[DFT-LDA] V7Si [I4/mmm], (100) surface, 4.2 Å film: work function = 4.82 eV
[HSE] La3CSb(10-10) slab [P6_3/mmc], 12.1 Å slab: density of states within about 0.2 eV of the Fermi level = 0.892 states/eV per atom
[WC] silicon sesquitelluride, Al_{Si} (4-fold site) in a sheet, substitution level 1/16 (remark: doubtful: it includes the strain energy of another functional's geometry): substitution energy = -0.33 eV
[r2SCAN+D3(BJ)] Ba2CaPd3O6 [Fmmm], Bi substituting for Pd (site 2 of 2), 1 in 6: net spin moment of the cell = 1 μB, largest spin moment on one atom = 0.132 μB
[r²SCAN] Ba2Cu2TeSe2 [P-1]: hole mass (harmonic mean over directions) = 0.522 m_e
[HSE] zircon lutetium vanadate, Te_{V}, substitution level 1/8: lattice constant a = 7.054 Å, lattice constant c = 6.287 Å, mean distance from the doped site to its 4 nearest neighbours = 1.893 Å, change in volume per atom = 1.753 %
[HSE] Rh4PdAl5(110) slab [P4/mmm], 6.3 Å slab: calculated band gap = 0.00 eV
[SevenNet-l3i5 (machine-learned potential)] Ta3Nb2VAs3P3 [C2]: bulk modulus = 172 GPa
[GGA-PBEsol] V2Al [I4/mmm], neutral vanadium on the Al site, simulation box of 27 atoms: density of states within about 0.4 eV of the Fermi level = 1.043 states/eV per atom
[HSE] SrZnGa2Sn(100) slab [Imm2], 4.5 Å slab: calculated band gap = 0.00 eV
[SevenNet-l3i5 (machine-learned potential)] Y3C2 [R-3m]: elastic constant C44 = 15.20 GPa, Poisson's ratio (Hill average) = 0.290, longitudinal speed of sound in a polycrystal = 4.804 km/s, transverse speed of sound in a polycrystal = 2.613 km/s, elastic Debye temperature = 312.8 K
[GGA-PBEsol] Ba2Pd6SiAs [R-3m], neutral v_{Ba}, simulation box of 30 atoms: density of states within about 0.4 eV of the Fermi level = 0.365 states/eV per atom
[HSE] Co8N(111) slab [Fm-3m], 4.1 Å slab (remark: doubtful: the run may have ended in a false, metastable or unconverged electronic or spin state): work function = 4.70 eV
[HISS] ordered HfS1.5Se0.5 [P2_1/m], 2D slab, 3L: calculated smallest direct gap = 2.039 eV
[DFT-LDA] ditantalum carbide [P-31m]: density of states within about 0.2 eV of the Fermi level = 0.362 states/eV per atom
[r2SCAN+SOC] perovskite SrIrO3 [Pnma], (100) surface, 8.4 Å film (remark: doubtful: the cells may differ in a second way, such as a distortion that only some of them made, so their differences needn't come from the stated change): work function = 4.58 eV; vs observed: SrIrO3 (orthorhombic perovskite, Pnma): work function 5.3 eV (film, XPS secondary electron cut-off)
[HSE06+D3] TlAu3O6 [C2/m], 2D slab, 1-layer slab: calculated band gap = 3.23 eV
[r2SCAN+SOC] Nb2PtPd9 [P4/mmm], neutral Nb vacancy, 24-atom cell, from the pure elements (remark: doubtful: it includes the strain energy of another functional's geometry): defect formation energy = 2.56 eV
[r²SCAN] VPd3(0001) slab [P6_3/mmc], 4.4 Å slab: density of states within about 0.2 eV of the Fermi level = 0.725 states/eV per atom, spin polarisation near the Fermi level = 62.32 %, largest spin moment on one atom = 2.019 μB
[GGA-PBEsol] Hf2Cu2GeSiBi2 [P-4m2]: density of states within about 0.4 eV of the Fermi level = 0.293 states/eV per atom
[AM05] Mn4RhCo3 [I4/mmm], (100) surface, 8.1 Å film: density of states within about 0.2 eV of the Fermi level = 1.302 states/eV per atom, spin polarisation near the Fermi level = 18.44 %, largest spin moment on one atom = 3.380 μB
[r²SCAN] ZrTi3Nb3 [P2_1/m]: density of states within about 0.4 eV of the Fermi level = 1.360 states/eV per atom
[PBEsol+DMFT] Co3Ga(100) slab [I4/mmm], 5.4 Å slab: largest lasting moment of a d shell in the paramagnet = 1.617 μB, largest instantaneous moment of a d shell = 1.859 μB
[LAK] ordered Sn0.0625Si0.4375Ge0.5 [P-42m], neutral v_{Si} (site 4 of 4), 32-site supercell, all Δμ = 0 relative to the elemental phases (remark: doubtful: it includes the strain energy of another functional's geometry): defect formation energy = 2.88 eV
[r2SCAN-L] LaPdTl [P31m], neutral N_{i}, simulation box of 27 atoms: density of states within about 0.4 eV of the Fermi level = 0.646 states/eV per atom
[GGA-PBEsol] TaRuPd2 [P4/mmm], Nb_{Ta}, substitution level 1/8: density of states within about 0.4 eV of the Fermi level = 0.659 states/eV per atom
[GGA-PBEsol] Fe4PtNi(110) slab [Pmmm], 8.3 Å slab (remark: doubtful): density of states within about 0.2 eV of the Fermi level = 1.081 states/eV per atom, spin polarisation near the Fermi level = -69.47 %
[r²SCAN] CaC6 [P6_3/mmc], B_{C}, B doping level: 8.33%: density of states within about 0.4 eV of the Fermi level = 0.197 states/eV per atom
[DFT-LDA] TiTaV2Ge2 [P4mm]: density of states within about 0.4 eV of the Fermi level = 0.548 states/eV per atom
[rev-vdW-DF2] Nb2Ir2In [P4/mbm]: density of states within about 0.2 eV of the Fermi level = 0.529 states/eV per atom
[HSE] Ta2CrRu [Fm-3m], neutral Ru vacancy, 32-atom cell, from the pure elements (remark: doubtful: it includes the strain energy of another functional's geometry): defect formation energy = 3.98 eV
[GGA-PBEsol] Hf2PtS6 [P-3m1], neutral Hf_{Pt}, 36-site supercell, all Δμ = 0 relative to the elemental phases (remark: doubtful: it includes the strain energy of another functional's geometry): defect formation energy = -2.63 eV